MnZnO$_{2}$ (P-6m2, #187) was studied in DFT (LDA) (remark: not the ground state), where its cell volume per atom equals 11.4 Å³ per atom.
GdInGa2O6 (Cm) was studied in MACE-MPA-0 (machine-learned potential), where its cell volume per atom equals 13.0 Å³ per atom.
In experiments on Cu2S (P43212), the volume is 15.02 Å³/atom (diffraction). Cu$_{2}$S (Pn-3m, #224) was studied in DFT-r2SCAN, where its cell volume per atom equals 19.7 Å³ per atom.
Within GFN1-xTB (tight binding), wurtzite AlP (P63mc) is found to have a cell volume per atom of 21.5 Å³ per atom.